Computed values

## Rh4InAs3 [Imm2]
r2SCAN results
cell volume per atom: 16.4 Å3/atom

## Sr2ZnMoO6 [P21/c]
r2SCAN results
cell volume per atom: 12.4 Å3/atom
expt.: Sr2ZnMoO6 (I4/m): volume 12.46 Å³/atom (diffraction)

## RuB [P-6m2]
r2SCAN results
cell volume per atom: 10.1 Å3/atom

## KCuO2 [Cmcm]
r2SCAN results
cell volume per atom: 17.3 Å3/atom
expt.: volume 17.39 Å³/atom (diffraction)

## Ni5Ge [Cmme]
r2SCAN results
cell volume per atom: 10.9 Å3/atom

## Co2Te3O8 [C2/c]
HSE06 results
cell volume per atom: 14.8 Å3/atom

## Sc2FeSi2 [C2/m]
r2SCAN results
cell volume per atom: 16.5 Å3/atom

## ZnCr2O4 [Fd-3m]
HSE06 results
cell volume per atom: 10.3 Å3/atom
expt.: volume 10.32 Å³/atom (298 K, diffraction)